Computed values

| formula | space group | system | method | calculated Eg [eV] | measured |
|---|---|---|---|---|---|
| Y₂Sc₂Cu₄O₄TeSe₃ | I4mm, no. 107 | - | HSE06 | 1.87 | - |
| Y₂VAsO₈ | I4̄m2, no. 119 | - | HSE06 | 5.15 | - |
| ordered Cd₀.₂₅Zn₀.₇₅S(0 1 0) surface | Cm, no. 8 | thickness t = 9.6 Å | HSE06 | 3.34 | Cd0.25Zn0.75S (alloy, P63mc): band gap 3.2 eV (film, optical absorption) |
| Zn₂ZrSn₃O₁₀ | Cm, no. 8 | - | GW (G0W0@r2SCAN) | 3.74 | - |